Calculated properties

With r2SCAN meta-GGA, we obtain for Cu9EuSn4 (#140) a volume of 16.3 Å³ per atom. With r2SCAN meta-GGA, we obtain for YSc2Zn3 (P4/mmm) a volume of 19.8 Å³ per atom. With r2SCAN+rVV10, we obtain for C8H20N2O10 (#14) a volume of 8.2 Å³ per atom. Calculations on La6Ir3As (P21/m) with r2SCAN meta-GGA yield a volume of 29.5 Å³ per atom. Calculations on Ba2Co2ClF7 (P21/m) with r2SCAN+U yield a volume of 15.9 Å³ per atom. Experimentally, it has a volume of 15.86 Å³/atom (diffraction). With r2SCAN+rVV10, we obtain for Ag2Br3HgI (#8) a volume of 28.2 Å³ per atom. With r2SCAN meta-GGA, we obtain for Al3Ba4Ga2 (#12) a volume of 32.6 Å³ per atom. Calculations on La2RhSr (#160) with r2SCAN meta-GGA yield a volume of 39.2 Å³ per atom. With r2SCAN meta-GGA, we obtain for Cr2Ga4Sc (#139) a volume of 15.8 Å³ per atom. Calculations on Bi4Ni2Pd (#12) with r2SCAN meta-GGA yield a volume of 22.9 Å³ per atom. With r2SCAN meta-GGA, we obtain for N2OTi6 (#162) a volume of 12.3 Å³ per atom. Calculations on Ag3Ru(NH3)6(CN)6·2H2O (P-1) with r2SCAN+rVV10 yield a volume of 10.2 Å³ per atom.